Simulation summary

Q: What does PBEsol give for PdS [#194] (on the lattice of NiS)?
A: The density of states N(E) averaged over approximately E_F ± 0.2 eV is 0.361 states/eV per atom, the ⟨v_F⟩ is 4.707 10⁵ m/s, the orientationally averaged unscreened plasma frequency is 5.097 eV, the in-plane Drude plasma frequency is 4.125 eV, the intraband plasma energy for polarisation parallel to the c axis is 6.626 eV and the direction-averaged ρλ is 12.63 10⁻¹⁶ Ω m².

Task: estimate the TASK result for CsAu [#221] (+2.4% biaxial strain in the (110) plane) (remark: doubtful).
Answer: electron effective mass m* 0.29 m₀

As measured, unstrained ZnSe (F-43m) has a band gap of 2.8 eV (bulk).
Q: What does AM05 give for zinc-blende ZnSe (+1.5% biaxial strain in the (001) plane, other dimensions held)?
A: The computed band gap is 1.2 eV.

Task: estimate the vdW-DF-C09 result for In2GaP2As [#119].
Answer: atomic volume 25 Å^3/atom

Q: What does PBE0@PBE give for Cd2HgS2Se [#119]?
A: The computed minimum vertical band gap is 1.832 eV.

Q: What does r2SCAN give for Ta2Si [#140]?
A: The density of states N(E) averaged over approximately E_F ± 0.2 eV is 0.505 states/eV per atom, the orientationally averaged unscreened plasma frequency is 3.578 eV, the in-plane Drude plasma frequency is 3.295 eV, the intraband plasma energy for polarisation parallel to the c axis is 4.088 eV, the direction-averaged ρλ is 17.04 10⁻¹⁶ Ω m² and the basal-plane ρλ is 18.25 10⁻¹⁶ Ω m².

Task: estimate the PBEsol result for Rb2BrCl [P4/mmm].
Answer: bulk modulus 15 GPa

Task: estimate the HSE06@PBE result for Sr2ZnN2 [#139] (+0.75% biaxial strain in the (001) plane).
Answer: computed band gap 1.8 eV

Task: estimate the PBEsol result for ScInN2 [R-3m] (remark: without LO-TO splitting).
Answer: highest phonon wavenumber at q = 0 (without LO–TO splitting) 582 cm⁻¹

Task: estimate the PBEsol result for RbNa2 [#164].
Answer: density of states N(E) averaged over approximately E_F ± 0.4 eV 0.604 states/eV per atom, G_H 1.34 GPa, Young's modulus (Voigt–Reuss–Hill average) 3.71 GPa, highest phonon frequency at q = 0 for the cell used in the calculation 93.98 cm⁻¹, Voigt-Reuss-Hill Poisson ratio ν_VRH 0.382 and v_L (polycrystal) 2.222 km s⁻¹

In the lab, KBr (Fm-3m) shows a density of 2.75 g/cm³ (NaCl type, 293 K, X-ray) and a = 6.585 Å (diffraction).
Task: estimate the PBEsol result for rock-salt KBr [#225].
Answer: density 2.843 g/cm^3, mean nearest-neighbour distance 3.263 angstrom, unit cell dimension a 6.527 angstrom and average Br-site bond length (6 nearest neighbors) 3.263 angstrom

As measured, unstrained Pt (Fm-3m) has a band gap of 0 eV (a metal, no gap).
Q: What does r2SCAN give for Pt [Fm-3m] (+1.5% uniaxial strain along [110])?
A: The computed band gap is 0.0 eV.